Calculated properties

Compound	Space group	Case	measured	Theory	Remark	Atomic volume [A^3/atom]
α-As2Te3	C2/m	-	volume 28.45 Å³/atom (diffraction)	r2SCAN+rVV10	-	29.3
Nb₂Al₀.₅In₀.₅C	P6₃/mmc, #194	random solid solution	-	DFT (r2SCAN)	-	15.2
W₂NiP₃	C2/m, #12	-	-	DFT (r2SCAN)	-	14.0
ordered Mg₀.₁₂₅Zn₀.₈₇₅Se	F4̄3m, #216	-	-	DFT (r2SCAN)	-	23.2
GdTi₀.₅V₀.₅O₃	Pnma, #62	random solid solution	-	r2SCAN+U	-	11.7
Ge₀.₂₆₇Hg₀.₇₃₃Te	F4̄3m, #216	random solid solution	-	r2SCAN+rVV10	The cell didn't keep the structure that is given, since its atoms moved up to 1.0 Å from their sites and it was strained by 5%, so its values are those of a distorted form	33.5
Fe₀.₇₅Bi₁.₂₅S₃	Pnma, #62	random solid solution	-	r2SCAN+rVV10	The cell didn't keep the structure that is given, since its atoms moved up to 1.2 Å from their sites and it was strained by 20%, so its values are those of a distorted form	24.8
Ni₀.₅₂₄Mg₁.₄₇₆Si	Fm3̄m, #225	random solid solution	-	DFT (r2SCAN)	The cell didn't keep the structure that is given, since its atoms moved up to 1.8 Å from their sites, so its values are those of a distorted form	18.4
Ca₂IrGa	R3m, #160	-	-	r2SCAN+rVV10	-	28.1
Ba₃TiSn₂O₉	P3̄m1, #164	-	-	DFT (r2SCAN)	-	13.6
CaGaN	P4/nmm, #129	-	volume 16.05 Å³/atom (diffraction)	DFT (r2SCAN)	-	15.9
Gd₃Y₁₃O₂₄	C2, #5	-	-	DFT (r2SCAN)	-	15.1
Lu₃.₇₅Y₁.₂₅Ge₃	P6₃/mcm, #193	random solid solution	-	DFT (r2SCAN)	-	23.4
AuCrS₂	R3̄m, #166	-	AuCrS2 (R3m): volume 18.78 Å³/atom (diffraction)	DFT (r2SCAN)	-	19.3
TiIr₂.₂₅Pt₀.₇₅	Pm3̄m, #221	random solid solution	-	DFT (r2SCAN)	-	14.4
CrRhSnO₆	P4₂nm, #102	-	-	DFT (r2SCAN)	-	10.7